Simulation summary

r²SCAN run on Mg3B2N4 in I213 finished: volume = 13 Å3/atom
r²SCAN run on Rb2MoO4 in P-421c finished: volume = 26 Å3/atom [lab value: Rb2MoO4 (C2/m): volume = 20.24 Å³/atom (diffraction)]
r²SCAN run on Zr3Be4Te in P-6m2 finished: theoretical band-gap energy = 0.0 eV
PBE run on tetragonal Ag1 F4 In1 in I-4m2 finished: E_f = -2.0 eV per atom